DFT results

In experiments on N1 Ta2 (P-31m), a = 5.285, c = 4.919 Å. With r²SCAN, we obtain for N1 Ta2 [P-31m] a cell length a of 5.290 angstrom and a lattice parameter c of 4.932 angstrom.

With r²SCAN, we obtain for the point defect Ge$_\text{C}$ (site 2 of 8) in C8 Si7 W1 [Pm] (site fraction 1/16) a cell length a of 5.527 angstrom, a b lattice parameter of 3.122 angstrom, a lattice parameter c of 10.45 angstrom, a doped-site bond distance d$_{avg}$, averaged over the 4 nearest neighbours of 2.176 angstrom and a volumetric strain based on volume per atom of 5.088 %.

With r²SCAN, we obtain for the point defect Ge$_\text{Ga}$ in ordered In$_{0.75}$Ga$_{0.25}$Sb [P-4m2] (site fraction 1/4) a cell length a of 4.612 angstrom, a lattice parameter c of 12.75 angstrom, a doped-site bond distance d$_{avg}$, averaged over the 4 nearest neighbours of 2.734 angstrom and a volumetric strain based on volume per atom of 0.479 %.

Calculations on the point defect As$_\text{S}$ (site 1 of 3) in Pt4 S3 Se7 Ti1 [P3m1] (site fraction 1/9) with r2SCAN+D3(BJ) yield a cell length a of 3.655 angstrom, a lattice parameter c of 26.77 angstrom, a doped-site bond distance d$_{avg}$, averaged over the 3 nearest neighbours of 2.470 angstrom and a volumetric strain based on volume per atom of -0.496 %.

With r²SCAN, we obtain for ordered CuI$_{0.75}$Cl$_{0.25}$ [P-43m] a cell length a of 5.864 angstrom.

With HSE, we obtain for LuWN3 [R3c] a cell length a of 5.471 angstrom, a lattice parameter c of 13.96 angstrom, a D$_{calc}$ of 11.03 g/cm^3, a mean distance to the closest neighbouring atom of 1.953 angstrom and an average distance from W to its 3 nearest neighbors of 1.865 angstrom.

Calculations on the point defect Ag$_\text{Au}$ (14-fold site) in As1 Au3 Mg4 [R-3m] (site fraction 1/12) with r²SCAN yield a cell length a of 4.639 angstrom, a lattice parameter c of 23.29 angstrom, a doped-site bond distance d$_{avg}$, averaged over the 14 nearest neighbours of 3.051 angstrom and a volumetric strain based on volume per atom of 0.035 %.

Calculations on Al3 Ca3 Ge2 Pd1 [P-62m] with r²SCAN yield a cell length a of 6.964 angstrom, a lattice parameter c of 4.370 angstrom, a D$_{calc}$ of 4.097 g/cm^3, a mean distance to the closest neighbouring atom of 2.803 angstrom and a min. internuclear distance of 2.718 angstrom.